First-principles data

* KFe2As2 (space group I4/mmm), (101) surface, 3.6 Å film: PBE (remark: doubtful: it includes the strain energy of another functional's geometry) E_surf 0.81 J/m2
* KCuMnS2(100) slab (space group No. 119), 7.8-Å-thick slab: MACE-MPA-0 (machine-learned potential) E_surf 0.37 J/m2
* ordered Si2.5Ge1.5C (space group No. 8): PBE a-axis lattice constant 6.260 angstrom, unit-cell parameter b 3.616 angstrom, lattice parameter c 15.26 angstrom
* ordered InSe0.5S0.5 (space group No. 186): LDA electron effective mass m* 0.08 m_e
* MoC (space group P63/mmc): PBEsol volume 10.2 Å^3/atom
* L12 Fe3Pt(111) slab (space group No. 221), 4.2-Å-thick slab: PBEsol magnetic moment 2.22 μB/atom
* ordered SbTe0.5Se0.5 (space group No. 156), neutral antimony vacancy defect (site 1 of 6), 36 atoms per supercell, pure elements as reference: PBE+D3(BJ) (remark: doubtful) formation enthalpy 1.34 eV
* ordered W0.5Mo0.5SeTe (space group No. 156), antimony substitutional on tungsten, substituted fraction x = 1/4: rev-vdW-DF2 substitution energy E_sub 3.37 eV
* ordered Ga0.6Al0.4Sb (space group No. 160): PBE a-axis lattice constant 4.402 angstrom, lattice parameter c 53.84 angstrom, crystal density 4.809 g/cc, average nearest-neighbor distance 2.693 angstrom, minimum distance between any two atoms 2.688 angstrom
* AlVO4(100) slab (space group No. 119), 7.4-Å-thick slab: PBE average nearest-neighbor distance 1.756 angstrom, film thickness (nucleus to nucleus) 8.514 angstrom, minimum distance between any two atoms 1.585 angstrom
* L10 NiPt(110) slab (space group No. 123), 7.6-Å-thick slab: LDA (remark: doubtful: it includes the strain energy of another functional's geometry) E_surf 2.63 J/m2
* CoNiGeSi(010) slab (space group No. 26), 5.8-Å-thick slab: revPBE (remark: doubtful: it includes the strain energy of another functional's geometry) E_surf 1.92 J/m2
* TaWCN (space group No. 25): SevenNet-0 (machine-learned potential) isotropic shear modulus μ (Hill approximation) 112.8 GPa, Hill Young's modulus EH 299.6 GPa, polycrystalline Poisson's ratio ν (Hill average) 0.328
* CSi3 (space group No. 160): revPBE (remark: doubtful) electronic DOS in a window of about ±0.4 eV centered on the Fermi energy 0.192 states/eV per atom
* Pt7PdGeSi7 (space group No. 6), neutral silicon vacancy defect (site 4 of 5), 32-atom supercell: r2SCAN average outward displacement of the defect's nearest neighbors 0.008 angstrom, maximum host-atom displacement 0.136 angstrom
* altaite (PbTe): MACE-MPA-0 (machine-learned potential) volume 35.4 Å^3/atom; vs experiment: volume 33.60 Å³/atom (diffraction)